Calculated properties

- VCo2NiSi2 (space group P21/m), -0.5% [001] uniaxial strain: PET-OMat-S (machine-learned potential) volume 11.5 Å³/atom
- barium ferroniobate (space group P4/mmm), ordered P4/mmm structure with 67% unlike-atom pairs: PBEsol volume 13.1 Å³/atom
- La2LuAlO6 (space group R3): PBE volume 14.2 Å³/atom
- ordered Sn0.2Si0.8C (space group Imm2): PBEsol volume 11.3 Å³/atom
- Ba2SrHf3O9 (space group P4/mmm): PBE volume 14.5 Å³/atom
- scandium orthoaluminate (space group R32), external pressure of 2 GPa: MACE-MPA-0 (machine-learned potential) volume 10.2 Å³/atom; vs experiment: ScAlO3 (Pnma) at ambient pressure: volume = 9.30 Å³/atom (diffraction)
- YCuOS (space group Pmm2), +0.8% biaxial strain in the (001) plane: PBEsol volume 16.7 Å³/atom
- SrZn2N2 (space group P2/m), +0.8% [100] uniaxial strain: PBEsol volume 14.5 Å³/atom
- Mn3Co3Ga2N2 (space group Pmmm): PET-OMat-S (machine-learned potential) volume 10.6 Å³/atom
- Au2ZnO4 (space group I41/amd): revPBE+D3(BJ) volume 14.0 Å³/atom
- Cu2PbSnS5 (space group P3m1): LDA volume 18.1 Å³/atom
- Ta5WC6 (space group Cmmm), -1% uniaxial strain along [001]: PET-OMAD-S (machine-learned potential) volume 10.8 Å³/atom
- bcc elemental bismuth: PBE volume 31.7 Å³/atom; vs experiment: Bi (R-3m): volume = 35.38 Å³/atom (diffraction)
- MgSc (space group R-3m): PBEsol volume 23.3 Å³/atom
- Mn7FeNi8 (space group Fmmm): MACE-MPA-0 (machine-learned potential) (remark: doubtful: it relaxed to a cell whose proportions differ from the given one's by over 8%) volume 12.5 Å³/atom
- titanium(IV) oxide (space group P6422): SevenNet-l3i5 (machine-learned potential) volume 20.2 Å³/atom; vs experiment: TiO2 (P42/mnm): volume = 10.38 Å³/atom (diffraction)
- W2SeTe3 (space group P3m1): rev-vdW-DF2 volume 24.9 Å³/atom
- TaSiC2 (space group P63mc), ordered P3m1 structure with 50% unlike-atom pairs: PBE volume 12.4 Å³/atom
- 4H-carborundum, +3% (0001) biaxial strain: MEAM (force field) volume 10.9 Å³/atom; vs experiment: unstrained SiC (R3m): volume = 10.36 Å³/atom (diffraction)
- BAlP2 (space group P-4m2): PBEsol volume 15.7 Å³/atom
- WMoS2Se2 (space group P3m1), +2.4% biaxial strain in the (0001) plane: SevenNet-l3i5+D3(BJ) (machine-learned potential) volume 19.5 Å³/atom
- Ag2Mg2CO (space group R3m), -0.8% (0001) biaxial strain: SevenNet-l3i5 (machine-learned potential) volume 15.9 Å³/atom
- Bi3Se4Br (space group C2/m): PBEsol volume 28.0 Å³/atom
- AgGaTe2 (space group I-42d): r2SCAN volume 30.6 Å³/atom; vs experiment: volume = 29.51 Å³/atom (diffraction)
- Nb7Co6 (space group R-3m), -1.5% (0001) biaxial strain: PET-OMat-S (machine-learned potential) volume 14.2 Å³/atom
- In3ScN4 (space group Pm): PBEsol volume 15.2 Å³/atom
- ordered Mg1.5Zn1.5In2N4 (space group C2): PBEsol volume 13.6 Å³/atom
- RuCo3Si4 (space group R3): CHGNet 0.3.0 (machine-learned potential) volume 11.4 Å³/atom
- Hf2ZrNb2N5 (space group R3m): PET-OMAD-S (machine-learned potential) volume 11.1 Å³/atom
- AlGaO3 (space group R3c): MACE-MPA-0 (machine-learned potential) volume 9.3 Å³/atom
- ordered GaP0.875As0.125 (space group Cm): PET-OMAD-S (machine-learned potential) volume 20.5 Å³/atom
- LaScFe4 (space group F-43m): PBEsol volume 14.9 Å³/atom